Computed values

Calculations on orthorhombic Zn6RuFe (Cmcm) with r²SCAN (remark: not the ground state) yield a volume of 13.3 Å³ per atom.

With LDA, we obtain for tetragonal ordered Hg0.5Zn0.5S (I-42d) a volume of 21.3 Å³ per atom.

With PET-OMat-S (machine-learned potential), we obtain for Ta3NbIr8 (P1) a volume of 15.6 Å³ per atom.

With SevenNet-l3i5 (machine-learned potential), we obtain for orthorhombic BiCu3Se4 (Pmn2_1) a volume of 23.9 Å³ per atom.

Calculations on rocksaline WMgN2 with PET-OMAD-S (machine-learned potential) yield a volume of 9.6 Å³ per atom.

With PBEsol, we obtain for rhombohedral In5N3P2 (R3m) a volume of 19.0 Å³ per atom.

With r²SCAN, we obtain for Rh2NiAl4 (R-3m) a volume of 14.1 Å³ per atom.

Calculations on CaMnAsH (P4/nmm) with SevenNet-l3i5 (machine-learned potential) yield a volume of 17.0 Å³ per atom.

Calculations on NaCuTiF6 (P312) with r²SCAN yield a volume of 12.0 Å³ per atom.

With EAM (force field), we obtain for monoclinic CuAu2Pd2 (C2/m) a volume of 15.1 Å³ per atom.

With PBEsol, we obtain for CaMgPd (Pnma) a volume of 21.8 Å³ per atom.

Calculations on LaNiO3 (R-3c) with PBEsol yield a volume of 10.9 Å³ per atom. Experiment gives it a volume of 11.25 Å³/atom (diffraction).

With SCAN+rVV10, we obtain for rhombohedral TlCaTeI (R3m) a volume of 37.5 Å³ per atom.

Calculations on orthorhombic ordered Mo0.5W0.5Pt2 (Pmmn) with r²SCAN yield a volume of 15.2 Å³ per atom.

Calculations on monoclinic scandium aluminate (P2_1/m) with r²SCAN+rVV10 yield a volume of 11.8 Å³ per atom. In the lab, ScAlO3 (Pnma) shows a volume of 9.30 Å³/atom (293 K, diffraction).

With PET-OMat-S (machine-learned potential), we obtain for tetragonal CoNbTi2 (P4/mmm) a volume of 15.4 Å³ per atom.